high-temperature barium metasilicate(001), film thickness 12.4 Å by r2SCAN → E_vac − E_CBM 0.55 eV
cubic platinum(110) (Fm-3m), film thickness 9.7 Å by SevenNet-l3i5 (machine-learned potential) → specific surface energy 1.49 J/m^2 [expt.: Pt (Fm-3m): mean surface energy = 2.28 J/m² (solid at melting point)]
Nb4B2SnS (P-6m2), (11-20) surface, 6.6 Å film by HSE06 → work function 4.03 eV
monoclinic Ba2BiTaO6, germanium replacing tantalum (GeTa), on 1 of 4 sublattice sites by PBEsol (remark: doubtful: the moment doesn't fit the electron count, so bands are partly filled on this k-mesh) → calculated largest energy gap near the Fermi level 1.866 eV, calculated electronic gap between occupied and empty levels 0.000 eV [expt.: Ba2BiTaO6 (R-3): band gap = 3.2 eV (film, 40 nm, optical absorption)]
TiSi (Cmmm), (100) surface, 5.4 Å film by r2SCAN → work function 3.93 eV
trigonal Mn2GeI6 (P-31m), nanosheet, 1L by PBEsol+SOC (remark: not the ground state) → magnetic moment per atom 1.11 μB per atom
monoclinic W2Mo3S4Se6 (Cm), neutral sulfur vacancy (VS) (site 1 of 4), 30-atom supercell by r2SCAN+D3(BJ) → average outward displacement of the defect's nearest neighbors -0.010 Å, maximum host-atom displacement 0.129 Å
BaHgSnS4 (Ama2), K substituting for Ba, 1 in 4 by r2SCAN → energy of substitution 3.87 eV
rhombohedral GeSbTe3 (R-3), nanosheet, 2-layer by r2SCAN+D3(BJ)-ATM → E_vac − E_CBM 4.20 eV
triclinic LaAg9Zn3 (P-1), neutral zinc vacancy (VZn) (next to 10 Ag), relative to the pure elements, supercell of 26 atoms by MACE-MPA-0 (machine-learned potential) → formation enthalpy 0.90 eV
NbGeAs (P4/nmm), (100) surface, 8.9 Å film by HSE06 → calculated band gap 0.00 eV
Pt2CuZn (R-3m), (11-20) surface, 8.3 Å film by HSE06 → work function 4.77 eV